Benchmark for Pb2PtO4 (Pbam)

Volume. Calculations give 15.74 Å³/atom with r²SCAN+rVV10, 16.51 Å³/atom with r2SCAN meta-GGA and 16.48 Å³/atom with r²SCANh. Measurements give 16.30 Å³/atom (diffraction).